Calculated properties

crystal, space group, system, method, V/N [Å³ per atom], lab value
zincblende GaP, F-43m, -0.8% equibiaxial strain in (001), revTPSS, 20.1, unstrained GaP (F-43m): volume = 20.24 Å³/atom (diffraction)
trigonal TiSiC2, P3m1, +2% uniaxial deformation along [0001], PET-OMAD-S (machine-learned potential), 11.7, -
hexagonal InGaO3, P63/mmc, +1.6% uniaxial strain along [0001], PBE+D3(BJ), 12.0, unstrained InGaO3 (P63/mmc): volume = 11.42 Å³/atom (diffraction)
hexagonal Ta2AsP, P-6m2, -, PET-MAD-S 1.6 (machine-learned potential), 16.5, -
HfSiS, P4/nmm, -, LDA, 15.9, volume = 16.52 Å³/atom (diffraction)
WTaGe2Si2, P4/mmm, -, GGA-PBEsol, 14.6, -
HfTi2B6, R-3m, -, GGA-PBEsol, 8.9, -
cubic Mo, Im-3m, +0.8% equibiaxial strain in (001), GGA-PBEsol, 15.5, unstrained Mo (Im-3m): volume = 15.58 Å³/atom (diffraction)
NbZr2TiN4, P4/mmm, -, r²SCAN, 11.2, -
trigonal Zr2As2S, P-3m1, -, r²SCAN, 24.2, -
tetragonal CaCu2Si2, I4/mmm, -, MACE-MPA-0 (machine-learned potential), 16.5, volume = 16.32 Å³/atom (diffraction)
orthorhombic CaSn, Cmcm, -, GGA-PBE, 30.8, -
β-MgPd3, Pm-3m, -, rev-vdW-DF2, 15.5, -
defect chalcopyrite CdAl2S4, -, -, PET-OMAD-S (machine-learned potential), 22.1, volume = 22.82 Å³/atom (diffraction)
TaWMo2, P2/m, -, r²SCAN, 16.2, -
hexagonal SiC, P-6m2, -, LDA, 13.2, "SiC (24-layer polytype, R3m): volume = 10.37 Å³/atom (diffraction)"
VGa2, P6/mmm, -, r²SCAN, 14.3, -
fcc Cu, -, +1.5% equibiaxial strain in (001), GGA-PBEsol, 11.4, "unstrained Cu (Fm-3m): volume = 11.79 Å³/atom (293 K, diffraction)"
zincblende SnGe, -, +1.5% equibiaxial strain in (001), WC, 29.0, -
trigonal SrGaSnH, P3m1, -, PW91, 22.7, volume = 22.59 Å³/atom (diffraction)
rocksalt TiC, -, -, GGA-PBE, 10.2, volume = 10.13 Å³/atom (diffraction)
B2 MgAg, Pm-3m, at 2.5 gigapascals, GGA-PBEsol, 17.1, MgAg (Pm-3m) at ambient pressure: volume = 18.00 Å³/atom (diffraction)
tetragonal BaCu2S2, -, +1% equibiaxial strain in (001), AM05, 18.8, unstrained BaCu2S2 (Pnma): volume = 19.67 Å³/atom (diffraction)
hexagonal BN, P-6m2, at 1.5 gigapascals, GFN1-xTB (tight binding), 8.5, BN (F-43m) at ambient pressure: volume = 5.91 Å³/atom (diffraction)